Task: estimate the revPBE result for a (001)-oriented rock-salt AsLa surface (15.3 Å film).
Answer: N(E) within ~0.2 eV of EF 0.074 states/eV per atom

Task: estimate the DFT-PBEsol result for the (110) surface of Ba2YNbO6 (Fm-3m) (8.9 Å film).
Answer: EA 3.00 eV

Task: estimate the DFT-PBEsol result for CdMgS2 (P4/mmm).
Answer: atomic volume 18.7 A^3/atom

Q: What does DFT-PBEsol give for a (001)-oriented GeO4Si surface (P-42_1m) (5.6 Å film)?
A: The valence band maximum below the vacuum level is 8.06 eV.

Q: What does DFT-PBEsol give for AlCuMn2 (Pmmm)?
A: The N(E) within ~0.2 eV of EF is 0.815 states/eV per atom, the average Fermi velocity is 3.126 10⁵ m/s, the electron spin polarization in an energy window around EF is -33.21 % and the highest spin moment of any atom is 2.629 Bohr magnetons.

Task: estimate the mBJ result for sulfur at the nitrogen position (SN) (next to 1 Si) in N2SiZn (P3m1) (under +3.6% of biaxial strain in the (0001) plane (on the ordered crystal's own axes), 1 in 18).
Answer: calculated largest gap near EF 0.934 eV and calculated electronic gap between occupied and empty levels 0.000 eV

Task: estimate the rSCAN result for a (11-20)-oriented Al2AsP surface (P3m1) (9.8 Å film).
Answer: calculated energy band gap 2.00 eV

Task: estimate the DFT (r2SCAN) result for a (111)-oriented fluorite CaF2 surface (15.7 Å film).
Answer: valence band maximum below the vacuum level 8.50 eV
As measured, CaF2 (Fm-3m) has an ionisation energy of 11.96 eV (printed as work function, Fermi energy plus half the gap).

Q: What does DFT (r2SCAN) give for a (11-20)-oriented MoP surface (P6_3/mmc) (4.8 Å film)?
A: The vacuum work function is 4.47 eV.

Task: estimate the PBEsol+D3(BJ) result for gallium at the silicon position (GaSi) in quartz (O2Si) (P3_121) (1 in 9) (remark: doubtful).
Answer: net μ_spin per cell 0.090 Bohr magnetons and highest spin moment of any atom 0.086 Bohr magnetons

Q: What does DFT (r2SCAN) give for In substituting for Ru in RuTe2 (Pa-3) (25% In)?
A: The N(E) within ~0.4 eV of EF is 0.411 states/eV per atom.

Task: estimate the WC result for nitrogen at the oxygen position (NO) in CuO (P4_2/mmc) (6.25% N).
Answer: N(E) within ~0.4 eV of EF 0.536 states/eV per atom

Q: What does DFT-PBE give for the (010) surface of InAl2P3 (Imm2) (12.0 Å film)?
A: The EA is 4.41 eV.

Q: What does DFT-PBEsol give for SSe7SiSn3 (P1)?
A: The effective mass of electrons is 0.31 m_0.

Task: estimate the PBE+D3(BJ) result for a neutral gallium vacancy (VGa) in GaSb (32-atom cell, Sb-rich) (remark: doubtful: it includes the strain energy of another functional's geometry).
Answer: defect formation energy 1.47 eV

Task: estimate the MACE-MPA-0 (machine-learned potential) result for the (11-20) surface of Ga3PAsSb (P3m1) (4.1 Å film).
Answer: surface energy per unit area 0.44 J/m2

Task: estimate the r2SCAN+D3(BJ)-ATM result for arsenic at the bismuth position (AsBi) in β-Bi2Pd (under -1.2% of biaxial strain in the (001) plane, 1 in 18).
Answer: substitutional energy 0.20 eV

Q: What does DFT-PBE give for the (100) surface of TiVO4 (P-421m) (6.9 Å film)?
A: The surface energy per unit area is 0.57 J/m2.

Q: What does DFT (r2SCAN) give for Si8Ti5V3 (Cmmm)?
A: The cell length a is 8.456 Å, the cell length b is 14.96 Å and the cell parameter along the c axis is 3.495 Å.

Task: estimate the hybrid DFT (HSE06) result for a (010)-oriented HfO4Sn surface (Cmmm) (13.8 Å film).
Answer: EA 5.20 eV

Task: estimate the DFT (LDA) result for a neutral Si vacancy in ZrBeSi (P63/mmc) (24-atom cell) (remark: doubtful).
Answer: net μ_spin per cell 0.376 Bohr magnetons and highest spin moment of any atom 0.017 Bohr magnetons

Task: estimate the PBE+rVV10L result for the (010) surface of PtNiSi2 (Pmc21) (17.4 Å film).
Answer: vacuum work function 4.75 eV

Task: estimate the DFT-PBEsol result for a (001)-oriented CaH4Rb2 surface (I4/mmm) (14.6 Å film).
Answer: surface energy per unit area 0.14 J/m2

Q: What does DFT-PBE give for a neutral N vacancy in TaWCN (Pmm2) (32-atom cell)?
A: The N(E) within ~0.4 eV of EF is 0.236 states/eV per atom.

Q: What does DFT-PBE give for As substituting for S in 2H-WS2 (P63/mmc) (1 in 16)?
A: The calculated largest gap near EF is 0.755 eV and the calculated electronic gap between occupied and empty levels is 0.000 eV.
In the lab, undoped WS2 (2H, P63/mmc) shows a band gap of 1.35 eV.

Task: estimate the vdW-DF2 result for the (11-20) surface of HfAuGa (P-6m2) (4.5 Å film).
Answer: vacuum work function 4.44 eV

Task: estimate the DFT-PBE result for a (100)-oriented tetragonal rutile O2V surface (9.1 Å film) (remark: doubtful).
Answer: vacuum work function 5.51 eV
Measurements on O2V (P21/c) find a work function of 4.81 eV.

Q: What does HSEsol give for F6InSc (R-3) (remark: doubtful: it includes the strain energy of another functional's geometry)?
A: The ΔE_mix vs. R-3c InF3 and R-3c ScF3 is -0.821 meV/atom.

Q: What does DFT (LDA) give for a neutral sulfur vacancy (VS) (site 4 of 4) in NbReS8W2 (Pmm2) (24-atom cell, from the pure elements) (remark: doubtful: it includes the strain energy of another functional's geometry)?
A: The defect formation energy is 3.94 eV.

Task: estimate the DFT (r2SCAN) result for a (010)-oriented Mo2W3 surface (Fmmm) (8.9 Å film).
Answer: surface energy per unit area 3.33 J/m2

Q: What does HSE06@PBE give for Al2S3 (Cc)?
A: The calculated largest gap near EF is 3.976 eV and the calculated electronic gap between occupied and empty levels is 3.976 eV.
When Al2S3 (P61) is measured, the band gap is 4.1 eV.

Q: What does HSE06@PBE give for a sheet of Pt3S3Se2Te?
A: The calculated energy band gap is 1.94 eV.